Calculated properties

When lead mercury tin selenide (Pb2HgSn3Se6) (C2/m, #12) (-1% uniaxial strain along [010]) is calculated with r²SCAN, the calculated energy gap is 0.19 eV.
When Ru3Ga intermetallic (Fm-3m, #225) (on the lattice of Fe3Ga) is calculated with r²SCAN (remark: without LO-TO splitting), the highest-frequency Γ mode without LO–TO splitting is 285 cm-1.
We ran PET-MAD-S 1.6 (machine-learned potential) on Ca2Au2AsBi (P3m1) and found that its atomic volume is 24.5 Å³/atom.
We ran GAM on ordered Sn0.5Si0.5O2 (I-4, #82) and found that its atomic volume is 18.4 Å³/atom.
When MgInBr2Cl (P4/mmm) (+1% uniaxial strain along [110]) is calculated with HSE06+BSE, the BSE refractive index at 589 nm is 2.425.
We ran r²SCAN on La2Zr2O5Te2 (I4/mmm, #139) and found that its electron effective mass m* is 0.81 m_0.
When Au5In intermetallic (C2/m, #12) is calculated with PBEsol, the lowest zone-center optical phonon frequency (negative if imaginary) is 44.38 cm-1.
We ran PBEsol on PbAg2S2 (P-3m1) and found that its calculated energy gap is 0.15 eV.
We ran r²SCAN on K2BeGeTe4 (I-4, #82) (+3% biaxial strain in the (001) plane) and found that its strain energy E_s is 8.373 meV/atom and its avg. in-plane stress (+ = tension) is 1.285 GPa.
When AgTlTe (Pnma) is calculated with r²SCAN, the calculated minimum direct energy gap is 0.988 eV.
When Sn4PbS2Se3 (Imm2) is calculated with r²SCAN, the lowest zone-center optical phonon frequency (negative if imaginary) is -90.08 cm-1.
When NbFePt2 (P4/mmm) is calculated with r2SCAN+SOC, the magnetization M is 0.38 μB per atom.
We ran PBEsol on ordered Ba0.8Ca0.2Se (R-3m, #166) and found that its c13 is 31.19 GPa, its c33 is 65.82 GPa, its c44 is 32.98 GPa, its ν (Hill average) is 0.263, its aggregate compressional wave velocity V_P is 3.857 km s⁻¹ and its transverse elastic wave velocity in the polycrystal is 2.188 km s⁻¹.
We ran PBEsol on Ir3In2Al intermetallic (P4/mmm, #123) (+3.6% biaxial strain in the (001) plane) and found that its lowest zone-center optical phonon frequency (negative if imaginary) is 64.89 cm-1.
We ran PBEsol on TiMo3Ga2C2 (P3m1) and found that its electrical resistivity at 300 K is 33.7 micro-ohm cm.
When strontium lead titanium oxide (SrPbTi2O6) (Pmm2, #25) (on the lattice of CaPbTi2O6) is calculated with HSE06, the calculated energy gap is 3.92 eV. As measured, Pb0.5Sr0.5TiO3 (alloy) has an optical gap of 3.55 eV (film).
We ran PBEsol on RuO2 (P42/mnm) (+3.38% shear strain between [100] and [001]) and found that its electrical resistivity at 300 K is 39.5 micro-ohm cm. Experimentally, unstrained RuO2 (P42/mnm) has a resistivity of 40 μΩ cm (298 K).
When InFeBr6 (P-1) is calculated with r²SCAN, the orientationally averaged effective hole mass (harmonic average) is 0.781 m_0 and the frequency of the highest optical mode at Γ in the computed cell is 198.6 cm-1.
We ran PET-OMat-S (machine-learned potential) on titanium niobium nitride (TiNb5N6) (P-62m, #189) and found that its shear modulus (VRH average) is 162.4 GPa, its Young's modulus (Voigt–Reuss–Hill average) is 414.6 GPa, its c11 is 525.7 GPa, its c12 is 209.3 GPa, its c13 is 179.3 GPa and its c33 is 592.7 GPa.
We ran SCAN on CaZrP2O8 (P-3m1, #164) and found that its calculated energy gap is 4.09 eV.
When Nb2PtAl3 intermetallic (Cmmm, #65) (+1% biaxial strain in the (001) plane) is calculated with HSE06, the lowest zone-center optical phonon frequency (negative if imaginary) is 59.03 cm-1.
When lutetium zirconium fluoride (LuZrF6) (Fm-3m, #225) is calculated with HSE06, the DOS within ~0.2 eV of E_F is 0.981 states/eV per atom, the c11 is -1854 GPa, the c12 is 1062 GPa and the c44 is -52.06 GPa.
We ran PBEsol on Ga2Al3P4As (Imm2, #44) (at 4 GPa) (remark: without LO-TO splitting) and found that its highest-frequency Γ mode without LO–TO splitting is 478 cm-1.
We ran HSE06 on Mn3Ge (P63/mmc) and found that its magnetization M is 3.15 μB per atom. Measurements on Mn3Ge (D0_22, I4/mmm) find a saturation moment per atom of 0.23 μB (298 K, composition Mn3.4Ge).
When Pb3ZnSTe2Se (Pm, #6) (+2.4% uniaxial strain along [001], other dimensions held) is calculated with r²SCAN, the strain energy E_s is 2.439 meV/atom and the uniaxial normal stress (compression negative) is 0.983 GPa.
When Fr2NaBiH2F4 (I4/mmm, #139) is calculated with HSE06, the Θ_D (elastic) is 184.7 K.
We ran GLLB-SC on HfZr2SiC4 (P3m1, #156) (+1.5% biaxial strain in the (11-20) plane) and found that its calculated minimum direct energy gap is 1.760 eV.
We ran PBEsol on BaIn3Sb (I4mm) and found that its atomic volume is 30.8 Å³/atom.
We ran PBEsol on thortveitite-type Lu2Si2O7 (remark: without LO-TO splitting) and found that its highest-frequency Γ mode without LO–TO splitting is 1080 cm-1.
We ran DD-RSH-CAM on yttrium indium iodide (YInI4) (C2/m, #12) and found that its calculated minimum direct energy gap is 2.406 eV.
We ran HSE06 on B2 MnRh (+2.4% biaxial strain in the (110) plane) and found that its DOS within ~0.2 eV of E_F is 0.415 states/eV per atom, its DOS spin polarization near E_F is -7.35 %, its max. atomic spin moment m_s is 4.332 μB, its strain energy E_s is 14.05 meV/atom and its avg. in-plane stress (+ = tension) is 5.965 GPa. In the lab, unstrained MnRh (tetragonal CuAu (L1_0) type, P4/mmm) shows an ordered moment of 2.3 μB (for Mn, 77 K, neutron diffraction).
When orthorhombic BaSi2 (Pnma) (+1% uniaxial strain along [001]) is calculated with r²SCAN, the atomic volume is 29.7 Å³/atom. Measurements on unstrained BaSi2 (Pnma) find a volume of 29.03 Å³/atom (diffraction).